Simulation summary

HfSi2N4 (P21/m) by PET-OMAD-S (machine-learned potential) => volume per atom 12.2 A^3/atom
trisilver arsenide (Pmm2, #25), biaxial ε$_∥$ = +2%, (001) plane by DFT-r2SCAN => volume per atom 18.1 A^3/atom
CuRu (Pm-3m) by DFT-PBE => volume per atom 13.0 A^3/atom
wurtzite HgS (P63mc) by revPBE+D3 => volume per atom 25.6 A^3/atom [experiment: HgS (F-43m): volume 25.05 Å³/atom (diffraction)]